[MACE-MPA-0 (machine-learned potential)] Rh2CuAl4 (#166): volume = 14.7 Å³ per atom
[r²SCAN+D3(BJ)] LuSe5 (#63), 3 GPa: volume = 24.4 Å³ per atom
[HSE06] Mo2Al3 (#139): volume = 15.2 Å³ per atom
[LDA] Zr5Mn3 (P4/mmm): volume = 16.5 Å³ per atom
[HSE06] TiNb2Cd (#131): volume = 18.0 Å³ per atom
[r²SCAN+rVV10] RbLi2BrCl2 (#71), ε_[010] = -1.6%, uniaxial: volume = 23.8 Å³ per atom
[r2SCAN] ordered Ta0.25Nb0.75As0.5P0.5 (#5), biaxial ε_∥ = +4.5%, (001) plane: volume = 17.9 Å³ per atom
[PBEsol] SrYAuS3 (C2/m): volume = 22.3 Å³ per atom
[PBEsol] In5GaP4Sb2 (#25), biaxial ε_∥ = -0.8%, (010) plane: volume = 27.0 Å³ per atom
[HSE06] MnCo3Pt2Ni2 (#115), 8 GPa: volume = 12.4 Å³ per atom
[SevenNet-0 (machine-learned potential)] TiCo2IrSi5 (#156): volume = 14.2 Å³ per atom
[rigid-ion Morse (force field)] calcium orthostannate (Ca2SnO4) (#55), biaxial ε_∥ = +1.5%, (010) plane: volume = 13.3 Å³ per atom [experimental value: unstrained Ca2SnO4 (Pbam): volume 13.02 Å³/atom (diffraction)]
[AM05] ordered Ta0.5Nb0.5CoAl2 (#115): volume = 14.3 Å³ per atom
[MACE-MPA-0 (machine-learned potential)] Ge6SnS3Se4 (#8): volume = 23.2 Å³ per atom
[PET-OMat-S (machine-learned potential)] MnFe4Co15 (#123): volume = 11.0 Å³ per atom
[rev-vdW-DF2] HfSn2PtSe8 (#10): volume = 25.2 Å³ per atom